Simulation summary

With HSE06 hybrid DFT, we obtain for ditantalum pentoxide (space group C2/m) (-1% equibiaxial strain in (100)) a theoretical smallest direct gap of 4.373 eV. As measured, unstrained Ta2O5 (Amm2) has a band gap of 4.0 eV (powder, diffuse reflectance).
Calculations on CsInBr2 (space group R-3m) (+0.75% equibiaxial strain in (0001)) with DFT (PBEsol) yield a theoretical smallest direct gap of 2.720 eV.
With HSE06 hybrid DFT, we obtain for Zn2Mg3Te5 (space group I-4m2) a theoretical smallest direct gap of 2.619 eV.
Calculations on Sc3InN4 (space group Pmmm) with revPBE0 yield a theoretical smallest direct gap of 2.566 eV.
Calculations on Sr4ZrPb3O12 (space group P-1) (-1.6% biaxial strain in the (010) plane) with DFT-LDA yield a theoretical smallest direct gap of 1.545 eV.
Calculations on InGaAl4Sb6 (space group P3m1) with HSE06 hybrid DFT yield a theoretical smallest direct gap of 0.784 eV.
Calculations on Mg2SSe (space group P-4m2) with r2SCAN meta-GGA yield a theoretical smallest direct gap of 1.445 eV.
Calculations on wurtzite AlN (space group P63mc) (+0.5% uniaxial strain along [0001]) with HSE06 hybrid DFT yield a theoretical smallest direct gap of 5.629 eV. Experiment gives unstrained AlN (hexagonal, P63mc) a band gap of 6.0 eV.
Calculations on TiSn2S4Se2 (space group P-3m1) with HISS yield a theoretical smallest direct gap of 1.419 eV.
With MGGAC, we obtain for RbBrF2 (space group P6_3/mmc) (-2% equibiaxial strain in (0001)) a theoretical smallest direct gap of 4.032 eV.
Calculations on In2Ga3P4Sb (space group R3m) (-1.6% biaxial strain in the (0001) plane) with HSE06 hybrid DFT yield a theoretical smallest direct gap of 0.378 eV, an energy relative to the unstrained cell of 6.179 meV/atom and a mean in-plane stress, positive in tension of -2.618 GPa.
With r2SCAN meta-GGA, we obtain for Cs2MgH4 (space group I4/mmm) (-1.2% equibiaxial strain in (100)) a theoretical smallest direct gap of 3.747 eV.
Calculations on Cd2Sn2AsP3 (space group C2) with r2SCAN meta-GGA yield a theoretical smallest direct gap of 0.565 eV.
With DFT (PBEsol), we obtain for GeSnO3 (space group R-3) a theoretical smallest direct gap of 2.849 eV.
Calculations on magnesium monoxide (space group P4_2/mnm) with PBEsol0 yield a theoretical smallest direct gap of 5.755 eV. In experiments on MgO (Fm-3m), the band gap is 7.8 eV.
Calculations on AsP3 (space group R3) with PBE0 yield a theoretical smallest direct gap of 2.775 eV.
With DFT (PBEsol), we obtain for Sr2AgAuO4 (space group C2/m) a theoretical smallest direct gap of 0.888 eV.
Calculations on Cs2CaCd2S4 (space group C2/m) (with the lattice vectors of Cs2CaCd2Se4) with evGW0@r²SCAN yield a theoretical smallest direct gap of 3.395 eV.
With HSE06 hybrid DFT, we obtain for CsYSnCl6 (space group P312) (-0.75% equibiaxial strain in (0001)) a theoretical smallest direct gap of 4.933 eV.
Calculations on RbNaS (space group P4/nmm) (uniaxial strain ε = -1% along [001]) with DFT-LDA yield a theoretical smallest direct gap of 2.486 eV.
Calculations on GeF4 (space group I-43m) (at 2 GPa) with DD-RSH-CAM yield a theoretical smallest direct gap of 13.42 eV.
With HISS, we obtain for Cd3Zn2Se2Te3 (space group R3m) a theoretical smallest direct gap of 1.562 eV.
Calculations on PbHg4Se4Te (space group I-4m2) with evGW0@r²SCAN yield a theoretical smallest direct gap of 0.321 eV.
Calculations on B4P2AsSb (space group R3m) (at 12 GPa) with GFN1-xTB (tight binding) yield a theoretical smallest direct gap of 2.005 eV.